Calculated properties

According to TM, ruthenium substituting for silicon in zircon-type ZrSiO$_4$ (1/8 substitution) has a calculated largest eigenvalue gap in the neighborhood of the Fermi level of 1.583 eV and a calculated gap between the highest occupied and lowest unoccupied levels of 0.651 eV. In the lab, undoped ZrSiO4 (I41/amd) shows a band gap of 7.1 eV (estimate from synchrotron-excited luminescence spectra).
According to HSE06 hybrid DFT, the (001) face of Al$_5$V$_4$ [I4/mmm, No. 139] (t$_{film}$ = 7.1 Å) has an E$_{vac}$ − E$_F$ of 4.3 eV.